Calculated properties

[PBEsol+DMFT] VSn2Pt2Se10 (P-3m1, trigonal), neutral vanadium-on-Pt antisite, 45-atom cell: maximum long-time d-shell magnetic moment in the paramagnetic phase = 1.806 μB, highest instantaneous on-site magnetic moment of the d electrons = 2.325 μB
[r2SCAN meta-GGA] BaCaLa2Rh (P2/m, monoclinic), Sr substitutional on Ca (Sr(Ca)), 1 in 6: lattice parameter a = 5.639 Å, lattice parameter b = 5.638 Å, unit-cell parameter c = 6.126 Å, mean dopant-site bond length (CN = 2) = 3.169 Å, relative change in volume per atom = 0.867 %
[r2SCAN meta-GGA] WPt3Ni, (010)-oriented film, about 14 Å thick (on the ordered crystal's own axes), with Ir for the outermost Pt: electronic density of states near the Fermi level (within about 0.2 eV) = 0.903 states/eV per atom
[DFT (PBEsol)] NbIr8 (I4/mmm, tetragonal): electronic density of states near the Fermi level (within about 0.2 eV) = 0.853 states/eV per atom, VRH shear modulus G = 222.9 GPa, isotropic Young's modulus in the Voigt–Reuss–Hill (VRH) scheme = 555.2 GPa, elastic stiffness constant C11 = 688.0 GPa, elastic stiffness constant C12 = 148.2 GPa, elastic stiffness constant C13 = 254.2 GPa
[r2SCAN+SOC] Ti3Ta2C4 (C2/m, monoclinic), Pb substitutional on Ta (Pb(Ta)), 1 in 6: electronic density of states near the Fermi level (within about 0.4 eV) = 0.309 states/eV per atom
[WC] VW2Ge3Si3 (I4mm), (110) surface, 9.1 Å film (remark: doubtful: it includes the strain energy of another functional's geometry): surface energy per unit area = 2.21 J/m2
[HISS] GaAl2As3 (Pmn21), (100) surface, 4.0 Å film (remark: doubtful: it includes the strain energy of another functional's geometry): surface energy per unit area = 0.67 J/m2
[r2SCAN+D4] (100) Ba2SrS3 surface (Immm, orthorhombic), 11.0 Å film: ionization potential (IP) = 3.94 eV
[HSEsol] SrIrSi (P213), (001) surface, 9.7 Å film: calculated bandgap energy = 0.00 eV
[HSE06 hybrid DFT] (11-20) ZrHgS2 surface (R-3m, rhombohedral), 7.2 Å film: calculated bandgap energy = 1.27 eV
[r2SCAN meta-GGA] TiNiSi4 (C2/m, monoclinic), neutral Ti-on-Ni antisite (Ti(Ni)), 36-atom cell: average outward relaxation of the first-neighbor shell around the defect = 0.120 Å, maximum change in position of a host atom = 0.403 Å
[HSE06 hybrid DFT] SrTiO3 (R3m): VRH shear modulus G = 67.47 GPa, isotropic Young's modulus in the Voigt–Reuss–Hill (VRH) scheme = 175.6 GPa, elastic stiffness constant C11 = 309.3 GPa, elastic stiffness constant C12 = 97.35 GPa, elastic stiffness constant C13 = 61.21 GPa, elastic stiffness constant C33 = 272.5 GPa; vs experiment: SrTiO3 (Pm-3m): shear modulus = 115 GPa, Young's modulus = 285 GPa
[DFT (PBEsol)] Ca2Mg2CuSe5 (Imm2, orthorhombic) (remark: doubtful: the cell and its end members may not have kept one structure): ΔH_mix relative to Mg4CuSe5 (Immm) and Ca4CuSe5 (Immm) = 23.89 meV atom⁻¹
[HSE12] Hf3VS8 (P2/m), neutral S vacancy (site 3 of 4), 24-atom cell: total magnetic moment per cell = 1.778 μB, largest on-site spin moment = 1.626 μB
[HSE06 hybrid DFT] (110) NbPdSi surface (Pnma, orthorhombic), 9.7 Å film: work function = 4.16 eV
[optB86b-vdW] Sr3Ni4Ge4 (I-43m), neutral Ge-on-Ni antisite, 33-atom cell, from the pure elements (remark: doubtful: it includes the strain energy of another functional's geometry): ΔE_f = 0.88 eV